With r2SCAN, we obtain for orthorhombic Al₂Au₄HfSc₂ (No. 38) (treated as non-magnetic) a bulk modulus of 131 GPa.
With PBE, we obtain for trigonal ScTmS₂ (No. 164) a bulk modulus of 97 GPa.
With r2SCAN, we obtain for hexagonal Cd₅V₂TiB₄ (No. 187) a bulk modulus of 113 GPa.
Calculations on tetragonal Be₂YSi₂ (No. 139) with r2SCAN yield a bulk modulus of 102 GPa.
Calculations on KMgBi (P4/nmm) with r²SCAN+rVV10 yield a bulk modulus of 24 GPa.
With r2SCAN, we obtain for C15 Laves phase V₂Ta a bulk modulus of 208 GPa. As measured, V2Ta (Fd-3m) has a bulk modulus of 194 GPa (C15, 298 K).
Calculations on Ti2Ta (I4/mmm) with PBE yield a bulk modulus of 128 GPa.
With r2SCAN, we obtain for rhombohedral Al₃TiLu₂ (No. 166) a bulk modulus of 90 GPa.
With r²SCAN+U, we obtain for monoclinic AlNiCu₂O₄ (No. 10) a bulk modulus of 168 GPa.
With r2SCAN, we obtain for orthorhombic Ir₆Os₂HfSc (No. 38) (treated as non-magnetic) a bulk modulus of 299 GPa.
With r2SCAN, we obtain for orthorhombic V₄SiB₄ (No. 71) a bulk modulus of 261 GPa.
Calculations on Ba2Pt9Ag2Zn6 (R-3m) with r2SCAN yield a bulk modulus of 135 GPa.
Calculations on trigonal Ti₂ScAgTe₆ (No. 162) with r²SCAN+rVV10 yield a bulk modulus of 43 GPa.
Calculations on rhombohedral Mn₂CoNiO₆ (No. 146) with r²SCAN+U yield a bulk modulus of 200 GPa.
Calculations on cubic yttrium hexaboride (No. 221) with r2SCAN yield a bulk modulus of 180 GPa. Experiment gives it a bulk modulus of 165.9 GPa (cubic CaB6-type, 300 K, synchrotron X-ray diffraction in diamond anvil cell).
With r2SCAN, we obtain for tetragonal PbEu (No. 123) a bulk modulus of 39 GPa.
Calculations on orthorhombic PbPd₂ (No. 62) with r2SCAN yield a bulk modulus of 117 GPa.
Calculations on hexagonal Ag₂Mg₄Tm₃ (No. 189) with PBE yield a bulk modulus of 53 GPa.
With r2SCAN, we obtain for orthorhombic RhHfGe (No. 62) a bulk modulus of 188 GPa.
Calculations on tetragonal CrMn₂O₆ (No. 136) with r²SCAN+U yield a bulk modulus of 252 GPa.
With PBE, we obtain for rhombohedral Al₅Ni₇Ti₃ (No. 160) a bulk modulus of 150 GPa.
Calculations on tetragonal VEuO₂N (No. 123) with r2SCAN yield a bulk modulus of 202 GPa.
With r2SCAN, we obtain for tetragonal Hg₂Cu₂ZrMg₃ (No. 99) a bulk modulus of 78 GPa.
Calculations on R-niobia (No. 12) with r²SCAN+rVV10 yield a bulk modulus of 167 GPa.
Calculations on rhombohedral Co₃Ta (No. 166) with r2SCAN yield a bulk modulus of 254 GPa.
Calculations on tetragonal lithium chromite (No. 141) with r2SCAN yield a bulk modulus of 161 GPa. Measurements on LiCrO2 (R-3m) find a bulk modulus of 161 GPa.
With r²SCAN+rVV10, we obtain for trigonal Pt₂K₂RbCs (No. 164) a bulk modulus of 20 GPa.
With PBE, we obtain for tetragonal CoLaGe (No. 129) (treated as non-magnetic) a bulk modulus of 60 GPa.
Calculations on monoclinic Mn₆NiCa₃O₁₆ (No. 8) with r2SCAN yield a bulk modulus of 103 GPa.
Calculations on hexagonal Ti₂TlCBi₂ (No. 194) with r2SCAN yield a bulk modulus of 65 GPa.
Calculations on tetragonal Th₃Si₂ (No. 127) with r2SCAN yield a bulk modulus of 92 GPa.
Calculations on LaNi3Be2 (P6/mmm) with r2SCAN yield a bulk modulus of 129 GPa.